Crystal	Space group	System	Theory	Volume [Å3/atom]	experiment
monoclinic Bi₂HgCdAs₂	Pm	-	HSE06	27.5	-
tetragonal ZnFe₂MnN	P4/mmm	-	r²SCAN	11.4	-
C16 Zr2Ni	I4/mcm	-	HSE06	18.3	volume 18.32 Å³/atom (diffraction)
Ca6PtAg	Amm2	-	HSE06	33.4	-
rhombohedral Cd₅S₃Te₂	R3m	-	r²SCAN	29.1	-
orthorhombic In₃CuLa	Fmm2	-	HISS+SOC	23.8	-
orthorhombic GaNb	Cmcm	-	SevenNet-0 (machine-learned potential)	16.7	-
trigonal ZrSSe	P3m1	+3% equibiaxial strain in (0001)	vdW-DF	27.8	-